{"compound": "2H-SiC", "method": "HSE06 with spin-orbit coupling where it matters, at 300 K", "m*_DOS,e (HSE06) [m_0]": 0.56}
{"compound": "Ba3Ti3O6(BO3)2", "space_group": "P-62m, no. 189", "method": "HSE", "E_form [eV atom⁻¹]": -3.07}
{"compound": "MoSi2-type Au2Al (110)", "method": "r²SCAN", "work function [eV]": 4.80}
{"compound": "half-Heusler HfRhAs", "space_group": "F-43m", "system": "(331) surface", "method": "r²SCAN", "remark": "may be polar", "surface energy γ [J m⁻²]": 1.99}
{"compound": "Ag2MoO4 (111)", "space_group": "Fddd, no. 70", "method": "r²SCAN", "remark": "perhaps lowered by a distortion", "surface energy γ [J m⁻²]": 0.33}
{"compound": "stannite Cu2CdSiTe4", "space_group": "I-42m", "system": "interstitial H", "method": "the study of a defect (r²SCAN+rVV10, against HSE06's band edges)", "defect formation energy E_f (EF at midgap, most favorable chemical potentials) [eV]": 1.57}
{"compound": "paraelectric LiNbO3", "space_group": "R-3c", "method": "r²SCAN", "mass density [g/cm³]": 4.62, "ΔE vs. competing phases [meV per atom]": 32, "cohesive energy of the solid [eV atom⁻¹]": 6.07, "experiment": "LiNbO3 (trigonal 3m, R3c): density 4.64 g/cm³ (single crystal)"}
{"compound": "Rh2Ge3Te3", "space_group": "Cc", "system": "(100) surface", "method": "r²SCAN+rVV10", "surface energy γ [J m⁻²]": 0.42}
{"compound": "BaInI3", "space_group": "Pnma, no. 62", "method": "G0W0 with the Bethe-Salpeter equation (from r²SCAN)", "calculated optical band gap (G0W0-BSE) [eV]": 4.21, "lowest zero-momentum exciton energy EX (G0W0/BSE) [eV]": 4.21, "calculated binding energy of the exciton associated with the optical gap [eV]": 0.46}
{"compound": "Ti3TaO2", "space_group": "Cmcm, no. 63", "method": "r²SCAN", "mass density [g/cm³]": 7.95, "ΔE vs. competing phases [meV per atom]": 151, "cohesive energy of the solid [eV atom⁻¹]": 6.39, "total DOS at the Fermi energy [per eV per atom]": 0.64}
{"compound": "Cs2TeBrClF4", "space_group": "P21/c", "method": "r²SCAN", "mass density [g/cm³]": 3.72, "ΔE vs. competing phases [meV per atom]": 26, "cohesive energy of the solid [eV atom⁻¹]": 3.33}
{"compound": "TaSiS", "space_group": "P4/nmm, no. 129", "method": "r²SCAN", "volume per atom [Å3/atom]": 17.4}
{"compound": "Li2PtAl2", "space_group": "R-3m, no. 166", "method": "GGA-PBEsol", "compression modulus [GPa]": 87}
{"compound": "Sr18Ni9O35", "space_group": "Immm, no. 71", "method": "r²SCAN", "remark": "the magnetic order is undecided", "magnetization M [μ_B/atom]": 0.05}
{"compound": "PbTiGeO6", "space_group": "P21/c", "method": "r²SCAN+rVV10", "compression modulus [GPa]": 196}
{"compound": "Y2Si2O7", "space_group": "Fd-3m, no. 227", "method": "r²SCAN", "mass density [g/cm³]": 5.17, "ΔE vs. competing phases [meV per atom]": 152, "cohesive energy of the solid [eV atom⁻¹]": 6.76, "experiment": "Y2Si2O7 (β, C2/m): density 4.02 g/cm³ (theoretical (X-ray) density)"}
{"compound": "Ca6Ni16Si7", "space_group": "Fm-3m, no. 225", "method": "r²SCAN", "calculated VBM–CBM gap [eV]": 0.00}
{"compound": "Mg2Zr5O12 (10-1)", "space_group": "P-1, no. 2", "method": "r²SCAN", "surface energy γ [J m⁻²]": 1.01}
{"compound": "Ge2IrO6", "space_group": "Cmmm, no. 65", "method": "r²SCAN", "mass density [g/cm³]": 8.14, "ΔE vs. competing phases [meV per atom]": 55, "cohesive energy of the solid [eV atom⁻¹]": 5.02, "total DOS at the Fermi energy [per eV per atom]": 0.12}
{"compound": "MgZrN2", "space_group": "Fd-3m, no. 227", "system": "neutral N vacancy", "method": "r²SCAN", "change in net spin moment caused by a single vacancy [Bohr magnetons]": 0.00}
{"compound": "CaBiZnVO6 (122)", "space_group": "Ama2, no. 40", "method": "r²SCAN", "surface energy γ [J m⁻²]": 0.63}
{"compound": "Ir6ZnGa2Al3", "space_group": "Immm", "method": "r²SCAN", "compression modulus [GPa]": 250}
{"compound": "Li2Ni2Ga3 (001)", "space_group": "Cmmm, no. 65", "system": "no spin", "method": "r²SCAN", "work function [eV]": 3.75}
{"compound": "alpha-Cs2MoO4", "space_group": "Pnma", "system": "Tc on Mo's site", "method": "the study of a defect in HSE06 (with r²SCAN+rVV10's lattice and size correction)", "dopant donor level below the CBM (HSE06) [eV]": 2.95, "EA − E_VBM of the defect (HSE06) [eV]": 5.40, "distance of the deepest charge transition level from the closer band edge, calculated with HSE06 [eV]": 2.95}
{"compound": "Sm2Te3", "space_group": "Pnma", "method": "r²SCAN", "remark": "4f levels left out", "calculated Eg^dir [eV]": 0.23, "experiment": "band gap 0.7 eV"}
{"compound": "MgNi2Ga", "space_group": "Fm-3m", "system": "(110) surface", "method": "RPBE", "RPBE ΔE_ads(*H) [eV]": -0.55, "DFT-RPBE CH3 adsorption energy [eV]": 1.00, "RPBE adsorption energy of H relative to that of CH3 [eV]": -1.55}
{"compound": "Ca2RhNbO6", "space_group": "P21/c, no. 14", "method": "r²SCANh", "E_form [eV atom⁻¹]": -2.71}
{"compound": "K2ZnTe2", "space_group": "Ibam, no. 72", "system": "Cu-on-Zn substitution", "method": "the study of a defect in DD-RSH-CAM (with r²SCAN's lattice and size correction)", "DD-RSH-CAM acceptor ionisation energy of the defect, measured from the valence band edge [eV]": 1.60, "min(ET − EV, EC − ET) for the deepest defect level in DD-RSH-CAM [eV]": 1.60}
{"compound": "LiCuZnGeS4", "space_group": "Pc, no. 7", "method": "HSE", "E_form [eV atom⁻¹]": -0.80}
{"compound": "NiBeP", "space_group": "Pnma, no. 62", "method": "r²SCAN", "volume per atom [Å3/atom]": 11.6}
{"compound": "CaMn2AsN", "space_group": "Cmcm", "method": "r²SCAN", "equilibrium crystal shape (ECS) elongation": 1.61, "Wulff shape flatness": 1.08, "surface area fraction of the dominant form on the equilibrium crystal shape [%]": 66, "weighted surface energy of the Wulff shape [J m⁻²]": 0.98, "E_f of a 5 nm nanoparticle [eV atom⁻¹]": -0.742, "equilibrium morphology sphericity": 0.88}
{"compound": "NH4CuF3", "space_group": "I4/mcm, no. 140", "method": "r²SCAN", "magnetization M [μ_B/atom]": 0.00}